Calculated properties

Q: What does r2SCAN give for MnIr5 in P2/m?
A: The ΔHf is -0.16 eV per atom.

Task: estimate the r2SCAN result for CaGd2O4 in Fd-3m.
Answer: ΔHf -3.50 eV per atom

Task: estimate the r2SCAN result for the (100) face of GdAsO3 in P21/c.
Answer: E_vac − E_VBM 5.77 eV

Q: What does r2SCAN give for MgSb2(PO4)2(OH)2 in P1?
A: The volumetric mass density is 3.73 g cm⁻³, the energy above the convex hull of competing phases is 70 meV per atom and the cohesive energy (E_coh) is 4.68 eV per atom.

Q: What does r2SCAN give for LiSr3RuO6 in R-3c?
A: The total magnetic moment per atom is 0.00 Bohr magnetons per atom.

Task: estimate the r²SCAN+rVV10 result for the (11-1) face of Bi5In2O12 in C2/m.
Answer: surface energy per unit area 0.62 J m⁻²

Task: estimate the HSE06 result for CsCu3O2 in P-3m1.
Answer: calculated direct band gap 2.93 eV

Q: What does HSE06 give for CsLi2Sb in Fm-3m?
A: The calculated bandgap is 1.22 eV.

Task: estimate the r²SCAN+rVV10 result for BaAg2Se2 in C2/m.
Answer: volumetric mass density 6.50 g cm⁻³ and cohesive energy (E_coh) 3.82 eV per atom

Task: estimate the r2SCAN result for Fe4Al3Si in P4/mmm (no spin).
Answer: bulk modulus K 214 GPa

Q: What does r2SCAN give for wurtzite-stannite copper cadmium germanium sulfide?
A: The G is 30 GPa and the modulus of elasticity in tension is 79 GPa.

Task: estimate the r2SCAN result for LaIr2 in Fd-3m.
Answer: volumetric mass density 15.22 g cm⁻³, energy above the convex hull of competing phases -116 meV per atom, cohesive energy (E_coh) 6.84 eV per atom and total density of states (TDOS) at EF 0.31 per eV per atom

Q: What does r²SCAN+U give for vanadium sesquioxide in Ibca?
A: The mean atomic volume is 10.4 Å³ per atom.
In experiments on V2O3 (R-3c), the volume is 9.86 Å³/atom (diffraction).

Q: What does r2SCAN give for the (210) face of Ti6IrGa in Pm-3?
A: The work function is 3.95 eV.

Task: estimate the r²SCAN+U result for CaFeO(AsO4) in P-1.
Answer: bulk modulus K 111 GPa

Q: What does r2SCAN give for Mg2Co5GeB2 in P4/mbm?
A: The mean atomic volume is 10.5 Å³ per atom.

Task: estimate the r2SCAN result for Nb2CoB2 in P4/mbm.
Answer: G 174 GPa and modulus of elasticity in tension 425 GPa

Task: estimate the r2SCAN result for the (210) face of Ba6ZrS8 in Fm-3m.
Answer: surface energy per unit area 0.55 J m⁻²

Q: What does r2SCAN give for Ti6PtIn in Fm-3m?
A: The mean atomic volume is 17.1 Å³ per atom.

Q: What does r2SCAN give for NaTlBi2 in P4/mmm?
A: The ΔHf is -0.19 eV per atom.

Task: estimate the r2SCAN result for the (310) face of Ta5Ga3 in I4/mcm.
Answer: surface energy per unit area 2.53 J m⁻²

Task: estimate the HSE06 result for Cs2K(CO3)F in C2.
Answer: calculated bandgap 5.36 eV

Task: estimate the r2SCAN result for the (11-20) surface of Sm3Mg2Al in P-3m1.
Answer: work function 3.57 eV

Q: What does r2SCAN give for Mn4Al11 in P-1 (no spin)?
A: The ΔHf is -0.17 eV per atom.
In the lab, Mn4Al11 (P-1) shows a formation enthalpy of -318.1 kJ/mol.

Task: estimate the a test of r²SCAN+U's magnetic order (no splitting calculated) result for perovskite potassium vanadium trifluoride (remark: not an altermagnet).
Answer: HSE06 mean altermagnetic band splitting 0.000 eV

Q: What does r2SCAN give for La5Si3 in P63/mcm?
A: The volumetric mass density is 5.36 g cm⁻³, the energy above the convex hull of competing phases is 30 meV per atom, the cohesive energy (E_coh) is 4.86 eV per atom and the total density of states (TDOS) at EF is 0.69 per eV per atom.
Experiment gives La5Si3 (I4/mcm) a density of 5.828 g/cm³ (X-ray).

Q: What does r2SCAN give for La5Sb4S in R-3m?
A: The mean atomic volume is 33.2 Å³ per atom.

Q: What does r2SCAN give for Ca3Ni2H9 in P-3m1?
A: The total magnetic moment per atom is 0.00 Bohr magnetons per atom.

Q: What does r²SCAN+U give for Na3Cu2FeO6 in C2/m?
A: The energy gain ΔE of the spin-spiral (SS) state vs. the lowest collinear state is 0.2 meV per magnetic atom.

Task: estimate the r2SCAN result for NaCu2O2 in Pnma.
Answer: total magnetic moment per atom 0.00 Bohr magnetons per atom

Q: What does r2SCAN give for Fe2Ni in P-3m1?
A: The mean atomic volume is 11.5 Å³ per atom.

Q: What does r2SCAN give for calcium hydride in Fm-3m?
A: The volumetric mass density is 1.76 g cm⁻³, the energy above the convex hull of competing phases is 27 meV per atom and the cohesive energy (E_coh) is 2.90 eV per atom.
Experimentally, CaH2 (Pnma) has a density of 1.9 g/cm³ (298 K) and a cohesive energy of 2.75 eV per atom.